DFT results

trigonal platinum diantimonide(11-20) surface (space group P-3m1, No. 164), 3.9 Å film
functional: PBE
work function: 4.5 eV

orthorhombic CoNiCu2(110) surface (space group Pmmm, No. 47), 6.1 Å film
functional: PBEsol
work function: 5.1 eV

WMo2ReS8, Nb substituting for Mo (site 2 of 2) in a sheet, 25% Nb
functional: LDA
work function: 4.8 eV

TiMoN2 (space group P-3m1), (10-10) surface, 4.9 Å film
functional: PBEsol
work function: 4.4 eV

cubic CoPtAgAl(110) surface (space group F-43m, No. 216), 6.4 Å film
functional: r²SCAN
remark: doubtful
work function: 4.7 eV

TiSe2, sheet
functional: PBE
work function: 5.2 eV

MgCo3O4 (space group C2/m), (100) surface, 9.5 Å film
functional: PBEsol
remark: not the ground state
work function: 4.1 eV

orthorhombic Ni2GaSb(100) surface (space group Pmn2_1, No. 31), 3.7 Å film
functional: PBEsol
work function: 4.5 eV

tetragonal CoNi2Cu(110) surface (space group P4mm, No. 99), 3.5 Å film
functional: PBE
work function: 4.8 eV

monoclinic Y2AlSnSi2(010) surface (space group C2/m, No. 12), 4.2 Å film
functional: revPBE
work function: 3.0 eV

orthorhombic Ag3Sb(100) surface (space group Pmmn, No. 59), 9.6 Å film
functional: PBEsol
work function: 4.4 eV

alpha-ThSi2-type lanthanum disilicide(100) surface, 6.5 Å film
functional: LDA
work function: 3.8 eV

Ta2N (space group P-3m1), (10-10) surface, 5.4 Å film
functional: r²SCAN
work function: 4.2 eV

orthorhombic Si2CGe(100) surface (space group Pmn2_1, No. 31), 11.7 Å film
functional: PBEsol
remark: doubtful
work function: 4.8 eV

cubic VPt3(111) surface (space group Pm-3m, No. 221), 4.5 Å film
functional: PBE
remark: doubtful
work function: 5.4 eV

rhombohedral Bi (space group R-3m), (0001) surface, 11.5 Å film
functional: PBEsol
work function: 4.3 eV
measured: Bi (rhombohedral, R-3m): work function 4.4 eV (photoelectric)

MoP (space group P-6m2), (11-20) surface, 11.2 Å film
functional: PBE
work function: 4.6 eV

rock-salt indium nitride(110) surface, 21.4 Å film
functional: PBEsol
work function: 4.5 eV

orthorhombic ordered Ta0.5Nb0.5N(010) surface (space group Pmc2_1, No. 26), 11.5 Å film
functional: PBE
work function: 3.9 eV

monoclinic ordered Ta0.5Nb0.5P(010) surface (space group Cm, No. 8), 6.6 Å film
functional: PBEsol
work function: 4.8 eV

orthorhombic ordered NiGe0.5Si0.5(100) surface (space group Pmn2_1, No. 31), 8.4 Å film
functional: PBEsol
work function: 4.8 eV

manganese phosphide, thin film exposing the (001) face, about 9 Å thick, with B for the outermost P
functional: RPBE
work function: 4.4 eV

YPtSb (space group F-43m), (110) surface, 13.9 Å film
functional: PBE
work function: 3.6 eV

rock-salt ZrN (space group Fm-3m), (001) surface, 4.6 Å film
functional: rev-vdW-DF2
work function: 2.9 eV
measured: ZrN (Fm-3m): work function 3.9 eV

bcc Fe (space group Im-3m), (111) surface, 4.0 Å film
functional: PBE
work function: 3.5 eV
measured: work function 4.81 eV ((111) face)

orthorhombic CoPtGe2(100) surface (space group Pmn2_1, No. 31), 3.6 Å film
functional: r2SCAN+rVV10
work function: 4.9 eV

WMoN2 (space group P3m1), (11-20) surface, 8.8 Å film
functional: PBE
work function: 4.2 eV

TiNbRu2, thin film exposing the (110) face, about 9 Å thick, with Ir for the outermost Ru
functional: PBEsol
work function: 4.4 eV

germanium telluride, Ga_Ge in a sheet, 25% Ga
functional: PBE
remark: doubtful
work function: 4.2 eV

tetragonal CoAgAl2(110) surface (space group P4/mmm, No. 123), 4.0 Å film
functional: LDA
remark: doubtful
work function: 4.6 eV

B2 TiZn (space group Pm-3m), (110) surface, 4.4 Å film
functional: optB88-vdW
work function: 4.4 eV

CdIn2, thin film exposing the (001) face, about 8 Å thick ({111} on the underlying cubic axes), with Al for the outermost In
functional: PBE
work function: 4.5 eV